Crystal & Space group & System & Functional & Remark & Result & experimental value \\
\hline
Co$_{4}$NiCu$_{3}$ & No. 166 & P = 7.5 GPa & MS1 & - & theoretical bandgap energy 0.00 eV & - \\
B$_{7}$N$_{5}$P$_{2}$ & No. 160 & - & SevenNet-0 (machine-learned potential) & - & average volume per atom 7.5 Å3/atom & - \\
Y$_{2}$AuMg & No. 225 & lattice fixed to that of Y$_{2}$AuZn & GGA-PBEsol & - & N(E) within ~0.2 eV of E$_{F}$ 0.863 states/eV per atom; mean magnitude of the group velocity on the Fermi surface 3.321 10⁵ m/s; isotropic shear modulus μ (Hill approximation) 31.35 GPa; isotropic Young's modulus in the Voigt–Reuss–Hill (VRH) scheme 84.30 GPa; c$_{11}$ 113.8 GPa; c$_{12}$ 78.69 GPa & - \\
Cu$_{2}$InAlO$_{4}$ & No. 10 & - & PBEsol+U & - & theoretical direct band gap 1.357 eV & - \\
PdNi$_{3}$GeSi$_{3}$ & No. 146 & - & HSE & - & theoretical bandgap energy 0.00 eV & - \\
Ag2HgPbS2Te2 & C2 & -2% uniaxial strain along [010] & r²SCAN & - & theoretical bandgap energy 0.00 eV & - \\
monoclinic Ba$_{2}$BiTaO$_{6}$ & - & - & HSE & - & ΔE$_{f}$ -2.62 eV/atom & - \\
chromium(III) telluride & No. 148 & - & SevenNet-0 (machine-learned potential) & - & c$_{44}$ 24.61 GPa; Hill-averaged Poisson ratio 0.271; polycrystalline longitudinal sound velocity 3.153 km s⁻¹; polycrystalline transverse sound velocity 1.766 km s⁻¹; Θ$_{D}$ (elastic) 199.6 K & - \\
C$_{4}$H$_{5}$BrN$_{2}$O & No. 2 & P = 2 GPa & rVV10 & - & average volume per atom 9.7 Å3/atom & C4H5BrN2O (P-1) at ambient pressure: volume = 11.53 Å³/atom (293 K, diffraction) \\
MoSiGe & No. 153 & +0.75% (11-20) biaxial strain & PET-MAD-S 1.6 (machine-learned potential) & - & average volume per atom 14.3 Å3/atom & - \\
cadmium metastannate & No. 155 & - & GGA-PBEsol & without LO-TO splitting & highest phonon wavenumber at q = 0 (without LO–TO splitting) 612 cm⁻¹ & - \\
Sc$_{2}$Ni$_{2}$Zn & No. 71 & P = 2 GPa & PBEsol+DMFT & - & largest long-lived d-shell local moment in the paramagnetic state 0.015 Bohr magnetons; instantaneous d-shell moment (maximum over sites) 0.986 Bohr magnetons; m*/m$_{band}$ 1.077 & - \\
BaFeRhO$_{6}$ & No. 149 & P = 1.5 GPa & vdW-DF-cx & doubtful & N(E) within ~0.2 eV of E$_{F}$ 0.284 states/eV per atom; spin polarization P close to the Fermi level 32.59 %; highest spin moment of any atom 1.797 Bohr magnetons & - \\
WTaCo3Ir & R3m & - & GGA-PBEsol & - & ΔE$_{f}$ -0.17 eV/atom & - \\
MgAg$_{2}$ZrSe$_{4}$ & No. 82 & +2.4% (001) biaxial strain & M06-SX & - & theoretical bandgap energy 2.89 eV & - \\
InGa$_{6}$Sb$_{5}$As$_{2}$ & No. 160 & - & r²SCAN & - & crystallographic density D$_{x}$ 5.478 g/cm3; average nearest-neighbour interatomic distance 2.583 Å; unit-cell parameter a 4.294 Å; c-axis lattice parameter 73.58 Å; avg. NN distance at the Sb site (4 neighbors) 2.652 Å & - \\
Cr$_{2}$Ir$_{2}$Co$_{2}$GaSi & No. 115 & - & GGA-PBEsol & - & c$_{11}$ 396.3 GPa; c$_{12}$ 124.2 GPa; c$_{13}$ 226.7 GPa; c$_{33}$ 277.1 GPa; c$_{44}$ 142.2 GPa; Hill-averaged Poisson ratio 0.361 & - \\
V$_{2}$PdAuS$_{4}$ & No. 149 & - & PET-MAD-S 1.6 (machine-learned potential) & - & incompressibility 116 GPa & - \\
Ga3AlBAs5 & R3m & - & GGA-PBEsol & - & average volume per atom 20.9 Å3/atom & - \\
AgTi$_{7}$ & No. 225 & - & LDA & - & N(E) within ~0.2 eV of E$_{F}$ 1.929 states/eV per atom & - \\
Cd$_{4}$MgSTe$_{4}$ & No. 160 & - & GGA-PBEsol & - & theoretical direct band gap 0.389 eV & - \\
Ta$_{8}$Nb$_{2}$Pt & No. 12 & - & GGA-PBEsol & - & average volume per atom 17.3 Å3/atom & - \\
stannite Cu$_{2}$CdSiTe$_{4}$ & - & -3% (100) biaxial strain & HSE & - & theoretical direct band gap 1.219 eV & - \\
ScCoBC & Pmm2 & - & r²SCAN & - & unit-cell parameter a 3.342 Å; length of lattice vector b 4.567 Å; c-axis lattice parameter 17.38 Å; crystallographic density D$_{x}$ 4.760 g/cm3; average nearest-neighbour interatomic distance 1.846 Å & - \\